Q: What does r2SCAN+rVV10 give for trigonal As$_{2}$Na$_{2}$Th in P$\bar{3}$m1, trigonal?
A: The shear modulus μ is 30.3 GPa, the E is 75.2 GPa, the Poisson's coefficient ν is 0.24, the density ρ is 5.45 g/cm³, the bulk modulus −V(∂P/∂V) is 47.6 GPa and the universal anisotropy is 0.21.

Task: estimate the r2SCAN result for tetragonal BaNi$_{2}$S$_{3}$ in P4$_{1}$2$_{1}$2, tetragonal.
Answer: shear modulus μ 12.1 GPa, E 33.9 GPa, Poisson's coefficient ν 0.40, density ρ 4.62 g/cm³, bulk modulus −V(∂P/∂V) 58.5 GPa and universal anisotropy 2.1

Task: estimate the r2SCAN result for Hf6Sn2Si in P-62m.
Answer: shear modulus μ 73.3 GPa, E 185 GPa, Poisson's coefficient ν 0.26, density ρ 11.8 g/cm³, bulk modulus −V(∂P/∂V) 128 GPa and universal anisotropy 0.20

Q: What does r2SCAN give for Ba3SrTa2O9 in P63/m?
A: The shear modulus μ is 38.7 GPa, the E is 102 GPa, the Poisson's coefficient ν is 0.31, the density ρ is 6.74 g/cm³, the bulk modulus −V(∂P/∂V) is 88.6 GPa and the universal anisotropy is 0.22.

Task: estimate the r2SCAN result for hexagonal GaTi$_{5}$ in P$\bar{6}$2m, hexagonal.
Answer: shear modulus μ 67.0 GPa, E 170 GPa, Poisson's coefficient ν 0.27, density ρ 5.13 g/cm³, bulk modulus −V(∂P/∂V) 122 GPa and universal anisotropy 0.00

Task: estimate the r2SCAN result for LaY2Rh in Pnma.
Answer: shear modulus μ 20.3 GPa, E 53.8 GPa, Poisson's coefficient ν 0.33, density ρ 6.05 g/cm³, bulk modulus −V(∂P/∂V) 50.6 GPa and universal anisotropy 0.51

Task: estimate the r2SCAN result for monoclinic AlBa$_{4}$NbO$_{8}$ in P2$_{1}$/c, monoclinic.
Answer: shear modulus μ 37.4 GPa, E 97.4 GPa, Poisson's coefficient ν 0.30, density ρ 5.72 g/cm³, bulk modulus −V(∂P/∂V) 80.9 GPa and universal anisotropy 0.36

Task: estimate the r2SCAN result for Ti3Al3C5 in P63/mmc.
Answer: shear modulus μ 162 GPa, E 388 GPa, Poisson's coefficient ν 0.20, density ρ 4.04 g/cm³, bulk modulus −V(∂P/∂V) 211 GPa and universal anisotropy 0.06

Q: What does r2SCAN give for rhombohedral Mg$_{2}$SiZn$_{3}$ in R$\bar{3}$m, rhombohedral?
A: The shear modulus μ is 22.3 GPa, the E is 60.8 GPa, the Poisson's coefficient ν is 0.36, the density ρ is 4.63 g/cm³, the bulk modulus −V(∂P/∂V) is 72.1 GPa and the universal anisotropy is 0.55.

Task: estimate the r2SCAN result for tetragonal As$_{2}$Pd$_{7}$Sn in I4/mmm, tetragonal.
Answer: shear modulus μ 27.5 GPa, E 78.0 GPa, Poisson's coefficient ν 0.42, density ρ 10.2 g/cm³, bulk modulus −V(∂P/∂V) 155 GPa and universal anisotropy 5.2

Q: What does r2SCAN give for CaAg2RuF8 in P2/m?
A: The shear modulus μ is 14.8 GPa, the E is 38.4 GPa, the Poisson's coefficient ν is 0.30, the density ρ is 4.86 g/cm³, the bulk modulus −V(∂P/∂V) is 19.6 GPa and the universal anisotropy is 4.0.

Task: estimate the r2SCAN+rVV10 result for hexagonal CuLa$_{3}$Se$_{7}$Si in P6$_{3}$, hexagonal.
Answer: shear modulus μ 31.3 GPa, E 79.8 GPa, Poisson's coefficient ν 0.28, density ρ 5.81 g/cm³, bulk modulus −V(∂P/∂V) 59.3 GPa and universal anisotropy 0.03
As measured, CuLa3Se7Si (P63) has a density of 5.836 g/cm³ (hexagonal, calculated from X-ray cell).

Q: What does r2SCAN give for CaZr4N5 in Immm?
A: The shear modulus μ is 160 GPa, the E is 390 GPa, the Poisson's coefficient ν is 0.22, the density ρ is 6.37 g/cm³, the bulk modulus −V(∂P/∂V) is 230 GPa and the universal anisotropy is 0.09.

Q: What does r2SCAN give for half-Heusler AuMgSn in F$\bar{4}$3m, cubic?
A: The shear modulus μ is 30.2 GPa, the E is 80.3 GPa, the Poisson's coefficient ν is 0.33, the density ρ is 8.46 g/cm³, the bulk modulus −V(∂P/∂V) is 79.5 GPa and the universal anisotropy is 0.13.

Q: What does r2SCAN give for YCo3Ge2 in P6/mmm?
A: The shear modulus μ is 107 GPa, the E is 264 GPa, the Poisson's coefficient ν is 0.23, the density ρ is 7.96 g/cm³, the bulk modulus −V(∂P/∂V) is 164 GPa and the universal anisotropy is 0.05.

Task: estimate the r2SCAN+rVV10 result for triclinic C$_{2}$H$_{20}$CuLi$_{2}$N$_{6}$O$_{22}$P$_{6}$ in P$\bar{1}$, triclinic.
Answer: shear modulus μ 11.5 GPa, E 31.0 GPa, Poisson's coefficient ν 0.35, density ρ 2.16 g/cm³, bulk modulus −V(∂P/∂V) 28.8 GPa and universal anisotropy 3.8

Q: What does r2SCAN+U give for monoclinic B$_{4}$Ho$_{2}$NiO$_{10}$ in P2$_{1}$/c, monoclinic?
A: The shear modulus μ is 130 GPa, the E is 325 GPa, the Poisson's coefficient ν is 0.25, the density ρ is 6.49 g/cm³, the bulk modulus −V(∂P/∂V) is 214 GPa and the universal anisotropy is 0.04.

Task: estimate the r2SCAN result for tetragonal Pd$_{2}$Si in P4/nmm, tetragonal.
Answer: shear modulus μ 58.7 GPa, E 159 GPa, Poisson's coefficient ν 0.35, density ρ 9.14 g/cm³, bulk modulus −V(∂P/∂V) 175 GPa and universal anisotropy 1.0
Experimentally, Pd2Si (P-62m) has a density of 9.59 g/cm³.

Q: What does r2SCAN give for anti-bixbyite Mg$_{3}$N$_{2}$?
A: The shear modulus μ is 85.6 GPa, the E is 207 GPa, the Poisson's coefficient ν is 0.21, the density ρ is 2.74 g/cm³, the bulk modulus −V(∂P/∂V) is 119 GPa and the universal anisotropy is 0.07.
Experimentally, it has a density of 2.71 g/cm³ (cubic, 298 K).

Task: estimate the r2SCAN result for Y2RhPtGa4 in Amm2.
Answer: shear modulus μ 47.8 GPa, E 125 GPa, Poisson's coefficient ν 0.31, density ρ 8.59 g/cm³, bulk modulus −V(∂P/∂V) 107 GPa and universal anisotropy 0.89

Task: estimate the r2SCAN+U result for cubic CoF$_{2}$ in Fm$\bar{3}$m, cubic.
Answer: shear modulus μ 49.6 GPa, E 133 GPa, Poisson's coefficient ν 0.34, density ρ 5.21 g/cm³, bulk modulus −V(∂P/∂V) 139 GPa and universal anisotropy 2.8
Experiment gives CoF2 (P42/mnm) a shear modulus of 39.2 GPa (single crystal, Voigt-Reuss-Hill average of measured single-crystal constants). Experiment gives CoF2 (rutile, P42/mnm) a Poisson's ratio of 0.347 (298 K, Hill average from single-crystal elastic constants, ultrasonic pulse) and a bulk modulus of 110.41 GPa (298 K, adiabatic, Hill average from single-crystal elastic constants, ultrasonic pulse). Experiment gives CoF2 (tetragonal, P42/mnm) a density of 4.46 g/cm³.

Q: What does r2SCAN give for Dy3Cu4Si4 in Immm?
A: The shear modulus μ is 83.7 GPa, the E is 203 GPa, the Poisson's coefficient ν is 0.21, the density ρ is 7.77 g/cm³, the bulk modulus −V(∂P/∂V) is 116 GPa and the universal anisotropy is 0.09.

Q: What does r2SCAN give for AgZn8 in C2/m?
A: The shear modulus μ is 36.3 GPa, the E is 96.8 GPa, the Poisson's coefficient ν is 0.33, the density ρ is 8.10 g/cm³, the bulk modulus −V(∂P/∂V) is 95.9 GPa and the universal anisotropy is 0.42.

Q: What does r2SCAN give for trigonal CGaMnV in P$\bar{3}$m1, trigonal?
A: The shear modulus μ is 115 GPa, the E is 283 GPa, the Poisson's coefficient ν is 0.23, the density ρ is 6.75 g/cm³, the bulk modulus −V(∂P/∂V) is 174 GPa and the universal anisotropy is 0.06.